Simulation summary

Crystal & Space group & Method & E$_f$ [eV atom⁻¹] & measured \\
\hline
Be3H4Cl2 & P1 & DFT-HSE06 & -0.52 & - \\
cubic ZnIn2S4 & Fd-3m & r2SCAN+rVV10 & -0.84 & - \\
monoclinic Bi$_2$O$_2$(NO$_3$)(OH) & Cm & optB86b-vdW & -1.04 & - \\
tetragonal WCo$_7$P$_2$ & I4/mmm & DFT-r2SCAN & -0.20 & - \\
monoclinic La(OH)$_3$·H$_2$O & Cm & r2SCAN+rVV10 & -1.78 & - \\
hexagonal Co$_9$H & P6$_3$mc & DFT-r2SCAN & 0.04 & - \\
tetragonal thallium indium disulfide (TlInS$_2$) & I$\bar{4}$2d & r2SCANh & -0.68 & - \\
Li3AlMo2O6 & R3m & r2SCAN+U & -2.29 & - \\
trigonal TlPbGaF$_6$ & P3 & DFT-PBE & -2.33 & - \\
Rb2MoCl4 & P4/mmm & r2SCAN+U+rVV10 & -1.75 & - \\
monoclinic FeAl$_3$O$_6$ & Pc & DFT-r2SCAN & -2.87 & - \\
monoclinic Na$_2$LaBiO$_4$ & P2/c & DFT-r2SCAN & -2.15 & - \\
triclinic Sr$_3$Mn$_3$Mo$_2$O$_{12}$ & P1 & r2SCAN+U & -2.47 & - \\
SrCuP & P63/mmc & DFT-r2SCAN & -0.96 & - \\
monoclinic Co$_3$O$_2$F$_4$ & C2/m & DFT-r2SCAN & -1.83 & - \\
MgPtTe & F-43m & r2SCAN+rVV10 & -0.70 & - \\
Rb2Ba2Bi4O11 & Pmm2 & DFT-r2SCAN & -1.69 & - \\
monoclinic Y$_2$Pd$_3$Te$_3$ & Cc & r2SCAN+rVV10 & -1.08 & - \\
hexagonal BaPbTeO$_6$ & P6$_3$22 & DFT-r2SCAN & -1.65 & - \\
orthorhombic Ge$_2$N$_2$S & Cmc2$_1$ & DFT-HSE06 & -0.14 & - \\
tetragonal Li$_2$MnOSe & I4/mmm & DFT-r2SCAN & -1.62 & - \\
cubic RuBeAl$_2$ & Fm$\bar{3}$m & DFT-r2SCAN & -0.30 & - \\
TlIO3 & R3m & DFT-HSE06 & -0.42 & formation enthalpy = -267.4 kJ/mol (298.15 K, evaluated thermochemical data) \\
pyrite-type zinc peroxide & - & DFT-r2SCAN & -0.89 & formation enthalpy = -300 kJ/mol \\
Ag2TcI6 & R-3 & r2SCAN+rVV10 & -0.23 & - \\
NpRu2Si2 & I4/mmm & DFT-PBE & -0.60 & - \\
LiGaH4 & C2/c & DFT-r2SCAN & -0.12 & - \\
Ta3RhB4 & Pmmm & DFT-PBE & -0.70 & - \\
tetragonal CsRh$_5$ZnP$_2$ & P4/mmm & DFT-r2SCAN & -0.45 & - \\
cubic silver bismuth sulfide (AgBiS$_2$) & Fd$\bar{3}$m & DFT-PBE & -0.23 & AgBiS2 (phase not stated): formation enthalpy = -118.6 kJ/mol (298 K, EMF) \\
SnGeO2 & Pmma & r2SCAN+rVV10 & -1.28 & - \\
monoclinic LiGd$_4$O$_2$N$_3$ & C2/m & DFT-r2SCAN & -2.25 & - \\